Computed values

In$_{4}$AlSb$_{4}$As (R3m)
functional: SG4
enthalpy of formation: -0.02 eV/atom

Ca3SnNb2O9 (P-3m1)
functional: DFT (PBEsol)
DOS near E$_{F}$ (about ±0.4 eV): 0.261 states/eV per atom

Ta$_{2}$SnO$_{6}$ (C2/m), (001) biaxial strain, ε = -1.6%
functional: MACE-MPA-0 (machine-learned potential)
volume: 14.7 Å^3/atom
lab value: unstrained Ta2SnO6 (Cc): volume = 12.85 Å³/atom (diffraction)

CdGa$_{2}$SnAs$_{4}$ (I$\bar{4}$2m)
functional: DFT (PBEsol)
B$_{0}$: 62 GPa

CaPb$_{2}$S$_{3}$ (P$\bar{3}$m1), in the CaSn$_{2}$S$_{3}$ lattice
functional: DFT (PBEsol)
B$_{0}$: 73 GPa

AuZnAs (P4/nmm)
functional: DFT (PBEsol)
volume: 19.0 Å^3/atom

MgLi$_{2}$PbS$_{4}$ (I$\bar{4}$2m)
functional: MACE-MPA-0 (machine-learned potential)
Hill-averaged shear modulus G$_{H}$: 15.77 GPa
isotropic Young's modulus in the Voigt–Reuss–Hill (VRH) scheme: 41.39 GPa
elastic stiffness coefficient c$_{11}$: 50.79 GPa
elastic stiffness coefficient c$_{12}$: 35.19 GPa
elastic stiffness coefficient c$_{13}$: 29.31 GPa
elastic stiffness coefficient c$_{33}$: 44.57 GPa

B20 CrGe (P213), at 9 GPa
functional: DFT-LDA
theoretical VBM–CBM gap: 0.00 eV

PdSe2 (Pa-3)
functional: TPSS
DOS near E$_{F}$ (about ±0.4 eV): 0.563 states/eV per atom

Nb$_{2}$Se$_{5}$ (Pmma)
functional: DFT (PBEsol)
volume: 25.6 Å^3/atom

SrPd$_{2}$AsP$_{3}$ (Imm2), (010) biaxial strain, ε = +0.8%
functional: mBEEF
volume: 20.2 Å^3/atom

C$_{10}$H$_{10}$Cl$_{2}$HgN$_{6}$O$_{2}$ (P$\bar{1}$)
functional: HSE06+D3(BJ)
theoretical minimum vertical band gap: 3.875 eV